First-principles data

At the DFT-LDA level, Ba3CaTe4 (P4/mmm, No. 123) shows an elastic constant C33 of 91.06 GPa, an elastic constant C44 of 12.22 GPa, a ν_VRH of 0.267, a longitudinal sound velocity vl (polycrystalline) of 3.491 km s⁻¹, a transverse sound velocity vt of the polycrystalline aggregate of 1.969 km s⁻¹ and a θD from elastic constants of 193.3 K.

According to PBEsol+D3(BJ), C12H12Se4 (C2/m, No. 12) (at 4.5 GPa) has a calculated band gap of 1.2 eV.

At the HSE12 level, RbTlZn2Sb2 (P-3m1, No. 164) shows a calculated minimum vertical band gap of 1.100 eV.

According to rVV10, C17H15NS4 (P1, No. 1) (remark: doubtful: the cell isn't fully relaxed; without LO-TO splitting) has a top zone-centre optical mode of 3131 cm⁻¹.

According to DFT-LDA, LiCrTe2 (P-3m1, No. 164) (magnetic ordering: UUD) has a maximum local spin moment of 2.999 Bohr magnetons and an energy relative to the ferromagnetically initialized state of -1.467 meV per Cr atom. As measured, LiCrTe2 (P-3m1) has an ordered moment of 2.36 μB (for Cr, 4 K, neutron powder diffraction).

At the SCAN level, AgCu3 (Pmmn, No. 59) (remark: doubtful: it includes the strain energy of another functional's geometry) shows a formation energy from the elements of 0.1 eV/atom.

According to PET-OMat-S (machine-learned potential), Nb5WCr4 (P4/mmm, No. 123) has a shear modulus (VRH average) of 41.71 GPa, a Young's modulus E in the Hill approximation of 117.2 GPa, an elastic constant C11 of 320.2 GPa, an elastic constant C12 of 142.1 GPa, an elastic constant C13 of 146.4 GPa and an elastic constant C33 of 326.9 GPa.

According to r²SCAN, Fe3Pt4In (Pmmm, No. 47) has a mean density of states in a window of roughly ±0.2 eV centred on EF of 0.527 states/eV per atom, a spin polarization near the Fermi level of -55.17 %, a maximum local spin moment of 3.346 Bohr magnetons and an orbital magnetic moment of the most magnetic element of 0.064 Bohr magnetons.